DFT results

We ran MACE-MPA-0 (machine-learned potential) on α-MoSi2 (I4/mmm) (+0.75% biaxial strain in the (110) plane) (remark: without LO-TO splitting) and found that its highest phonon wavenumber at q = 0 (without LO–TO splitting) is 381 cm-1. In experiments on unstrained MoSi2 (I4/mmm), the highest zone-centre phonon is 440 cm⁻¹ (Raman scattering). When monoclinic AlB₅N₅P (#8) is calculated with PET-OMat-S+D3(BJ) (machine-learned potential) (remark: without LO-TO splitting), the highest phonon wavenumber at q = 0 (without LO–TO splitting) is 1411 cm-1. When tetragonal NbP (niobium phosphide) (#109) (under biaxial strain of +1% in the (001) plane) is calculated with PET-OMat-S (machine-learned potential) (remark: without LO-TO splitting), the highest phonon wavenumber at q = 0 (without LO–TO splitting) is 361 cm-1. In experiments on unstrained NbP (I41md), the highest zone-centre phonon is 391 cm⁻¹ (single crystal, Raman at room temperature). We ran PW91 on InAuP2 (P-4m2) (remark: without LO-TO splitting) and found that its highest phonon wavenumber at q = 0 (without LO–TO splitting) is 334 cm-1. We ran DFT-PBEsol on trigonal SnPb₂Si₃Ge₆ (#157) (under biaxial strain of -2.4% in the (0001) plane, other dimensions fixed) (remark: without LO-TO splitting) and found that its highest phonon wavenumber at q = 0 (without LO–TO splitting) is 364 cm-1. When trigonal Cd₃HgSe₃Te (#156) is calculated with PET-OMAD-S (machine-learned potential) (remark: without LO-TO splitting), the highest phonon wavenumber at q = 0 (without LO–TO splitting) is 185 cm-1. We ran DFT-PBE on wurtzite BAs (P63mc) (+1% biaxial strain in the (0001) plane) (remark: without LO-TO splitting) and found that its highest phonon wavenumber at q = 0 (without LO–TO splitting) is 679 cm-1. In experiments on unstrained BAs (zinc blende, F-43m), the highest zone-centre phonon is 698 cm⁻¹ (single crystal, 294 K, Raman spectroscopy). We ran PET-OMat-S (machine-learned potential) on a sheet of NiO (-2% biaxial strain in its plane) (remark: without LO-TO splitting) and found that its highest phonon wavenumber at q = 0 (without LO–TO splitting) is 591 cm-1.